Calculations on Lu2CoMnO6 (space group P21/c) with r2SCAN meta-GGA yield a largest local magnetic moment (spin contribution) of 3.000 μ_B.

With DFT (PBE), we obtain for C2Ge3Si3Ta2 (space group R3m) a formation energy of 0.32 eV/atom.

Calculations on Ti2Nb2CoRu3 (space group Fmmm) (-0.75% biaxial strain in the (100) plane) with DFT (PBEsol) (remark: doubtful) yield a density of states within about 0.2 eV of the Fermi energy of 1.127 states/eV per atom, an E_strained − E_unstrained of 1.297 meV per atom and a direction-averaged in-plane stress σip (positive for tension) of -1.660 GPa.

With r2SCAN meta-GGA, we obtain for B20 iron monosilicide a bulk modulus B of 245 GPa. Measurements on it find a bulk modulus of 178 GPa (X-ray diffraction in a diamond anvil cell).

Calculations on CrMoNaS4 (space group P2/m) with PET-OMat-S (machine-learned potential) yield a wavenumber of the lowest-lying optical phonon at the Brillouin zone centre (negative if imaginary) of -168.4 1/cm.

With PET-OMat-S (machine-learned potential), we obtain for B8MoTiZr2 (space group Pmmm) a wavenumber of the lowest-lying optical phonon at the Brillouin zone centre (negative if imaginary) of 175.0 1/cm.

With MACE-MPA-0 (machine-learned potential), we obtain for HgNPSi (space group P3m1) a bulk modulus B of 96 GPa.

Calculations on Ag2Sn2Sr (space group I4/mmm) with DFT-LDA yield a lattice parameter along the a axis of 4.604 Å, a lattice constant c of 11.26 Å, a volumetric mass density of 7.525 g/cc and a nearest-neighbor distance averaged over all atoms of 2.876 Å. As measured, it has a = 4.67, c = 11.73 Å (diffraction).

With HSE06@PBE, we obtain for silica (space group I4_1/amd) a calculated energy band gap of 7.96 eV. Measurements on SiO2 (phase not stated) find a band gap of 9.0 eV (indirect).

With GFN1-xTB (tight binding), we obtain for In2PAs (space group P-4m2) an average volume per atom of 27.2 Å^3/atom.

With HSEsol, we obtain for AgAlBr6Cs2 (space group Fm-3m) a calculated energy band gap of 2.27 eV.

With optB88-vdW, we obtain for 2H-CuO2Sc (space group P6_3/mmc) (+2.4% biaxial strain parallel to (10-10)) a calculated energy band gap of 2.27 eV. In the lab, unstrained CuO2Sc (phase not stated) shows an optical gap of 3.3 eV.

Calculations on Ge2NiZnZr2 (space group Immm) (-2.4% (010) biaxial strain, out-of-plane dimension fixed) with DFT (PBEsol) yield a density of states within about 0.2 eV of the Fermi energy of 0.413 states/eV per atom, an E_strained − E_unstrained of 21.66 meV per atom and a direction-averaged in-plane stress σip (positive for tension) of -9.346 GPa.

With DFT (PBEsol), we obtain for Zr3TiO8 (space group P-4m2) (at 2 GPa) a dilatation ΔV/V of -1.059 %.

Calculations on CGePb2 (space group R3m) with DFT (PBE) yield a wavenumber of the lowest-lying optical phonon at the Brillouin zone centre (negative if imaginary) of 40.03 1/cm.

With SevenNet-0 (machine-learned potential), we obtain for SeTe2Zn3 (space group P3m1) a bulk modulus B of 46 GPa.